| Formula | Symmetry | System | Theory | Remark | Result | measured |
|---|---|---|---|---|---|---|
| NaLiV2O6 | C2/c | - | SCAN | doubtful: it includes the strain energy of another functional's geometry | ΔE_mix vs. C2/c NaVO3 and C2/c LiVO3 -11.77 meV/atom | - |
| rock-salt TiN | Fm-3m | - | SevenNet-l3i5 (machine-learned potential) | - | atomic volume 9.6 Å3/atom | volume 9.51 Å³/atom (diffraction) |
| CdZnCl4 | C2/m | 2D form, 2 layers | DFT-LDA | - | conduction band minimum below the vacuum level 4.33 eV | - |
| GeSi5N8 | I-4 | B substituting for Si (site 1 of 2), 1 in 10 | GGA-PBEsol | - | unit-cell parameter a 6.440 Å; lattice parameter c 6.498 Å; mean dopant–neighbour distance over the 4 closest atoms 1.600 Å; relative change in mean atomic volume -2.571 % | - |
| HfSiTe (hafnium silicon telluride) | - | Te-site I in a sheet, under +0.5% of biaxial strain in its plane, 1 in 8 | WC | doubtful | average DOS within approximately ±0.4 eV of the Fermi level 0.282 states/eV per atom | - |
| LuAlO3 (LuAP) | R3c | (11-20) slab, 10.5 Å film | GGA-PBE | - | nearest-neighbor distance averaged over all atoms 1.927 Å; slab thickness d between the centres of the outermost atoms 9.784 Å; minimum distance between any two atoms 1.812 Å | - |
| β-Y2Si2O7 | C2/m | (110) surface, 16.1 Å film | r²SCAN+rVV10 | - | valence band maximum below the vacuum level 6.56 eV | - |
| CaBe2Ge2 | Cmme | - | GGA-PBE | - | average DOS within approximately ±0.4 eV of the Fermi level 0.152 states/eV per atom | - |
| NaLi6Sc | R-3m | - | GGA-PBEsol | - | unit-cell parameter a 4.988 Å; lattice parameter c 24.71 Å | - |
| HfNbSe4 | P2/m | 2D form, 3 layers | GGA-PBE | - | average DOS within approximately ±0.2 eV of the Fermi level 0.428 states/eV per atom | - |
| Cu4OSe | P-43m | (110) slab, 13.2 Å film | GGA-PBEsol | - | conduction band minimum below the vacuum level 4.77 eV | - |
| Mo (molybdenum) | - | (001) surface slab, about 8 Å thick, with Ag for the outermost Mo | GGA-PBEsol | - | work function 4.57 eV | - |
| CrTaO4 (chromium tantalate) | I41md | (110) slab, 7.0 Å film | GGA-PBEsol | - | calculated band-gap energy 0.75 eV | bulk CrTaO4 (alloy, P42/mnm): band gap 2.82 eV (UV-vis diffuse reflectance) |
| hexagonal lanthanum(III) chloride | P63/m | neutral Cl-site vacancy, 24-atom cell | r²SCAN | - | mean outward NN displacement Δr around the defect -0.036 Å; maximum host-atom displacement 0.143 Å | - |
| rutile germanium oxide | - | neutral Ge-site vacancy, 48-atom cell, O-rich | SevenNet-l3i5+D3(BJ) (machine-learned potential) | - | E_f 7.03 eV | - |
| TiSi2 (titanium disilicide) | - | (001) surface slab, about 7 Å thick, with Mo for the outermost Si | GGA-PBEsol | - | nearest-neighbor distance averaged over all atoms 2.552 Å; thickness between the outermost atoms 5.908 Å; distance from a substituted site to the nearest host atom in the film 2.599 Å | - |
| Cd2HgSTe2 | Imm2 | (010) surface, 8.9 Å film | DFT-LDA | - | conduction band minimum below the vacuum level 4.34 eV | - |
| HgZnSSe | P3m1 | (11-20) slab, 10.1 Å film | SevenNet-l3i5 (machine-learned potential) | - | surface energy σ 0.15 J/m² | - |
| FeSi-type AlPt | - | neutral Pt-site vacancy, 32-atom cell | r²SCAN | doubtful | average DOS within approximately ±0.4 eV of the Fermi level 0.187 states/eV per atom | - |
| In5Ga2P7 | Cm | neutral Ga on the P site (site 2 of 4), 28-atom cell, from the pure elements | GGA-PBEsol | - | E_f 2.02 eV | - |
| L10 AuAg | - | (101) slab, 7.2 Å film | GGA-PBEsol | doubtful: it includes the strain energy of another functional's geometry | surface energy σ 1.02 J/m² | - |
| ScInN2 | Pmmn | - | GGA-PBEsol | - | atomic volume 11.9 Å3/atom | - |
| Mg6O4SeS | P-3m1 | P substituting for S, 1 in 4 | DFT-LDA | - | average DOS within approximately ±0.4 eV of the Fermi level 0.089 states/eV per atom | - |
| SnGeTe4 | - | 2D form | GGA-PBEsol | - | average DOS within approximately ±0.4 eV of the Fermi level 0.646 states/eV per atom | - |
| AlH3 | Fd-3m | - | PBE+D3 | - | formation energy per atom -0.02 eV per atom | formation enthalpy -7.99 kJ/mol (by differential scanning calorimetry) |
| NbWMo2S8 | Pmm2 | Mo-site vanadium (site 1 of 2), 1 in 4 | rev-vdW-DF2 | doubtful | average DOS within approximately ±0.4 eV of the Fermi level 0.314 states/eV per atom | - |
| CoAgAl2 | P4/mmm | (110) slab, 8.1 Å film | GGA-PBEsol | - | total magnetic moment per atom 0.01 μB per atom | - |
| CoNiGeSi3 | - | (11-20) surface slab, about 8 Å thick | GGA-PBE | - | unit-cell parameter a 6.690 Å; lattice parameter b 6.717 Å; nearest-neighbor distance averaged over all atoms 2.342 Å; thickness between the outermost atoms 6.201 Å | - |
| BiSbSe2Te | R3m | - | PBE+D3(BJ) | - | unit-cell parameter a 4.171 Å; lattice parameter c 28.76 Å; volumetric mass density 7.086 g/cm3; nearest-neighbor distance averaged over all atoms 2.907 Å; average interlayer spacing 9.586 Å | a = 4.16, c = 29.41 Å (powder XRD of crushed crystals) |
| GeSi3C3Sn | P3m1 | - | r²SCAN+SOC | - | average DOS within approximately ±0.2 eV of the Fermi level 0.121 states/eV per atom | - |
| In3AlP4 | Cm | (010) slab, 10.3 Å film | GGA-PBE | - | nearest-neighbor distance averaged over all atoms 2.463 Å; slab thickness d between the centres of the outermost atoms 8.876 Å; minimum distance between any two atoms 2.341 Å | - |
| TaTiC2 | P4/mmm | (110) slab, 6.6 Å film | GGA-PBEsol | - | nearest-neighbor distance averaged over all atoms 2.131 Å; slab thickness d between the centres of the outermost atoms 4.485 Å; minimum distance between any two atoms 2.069 Å | - |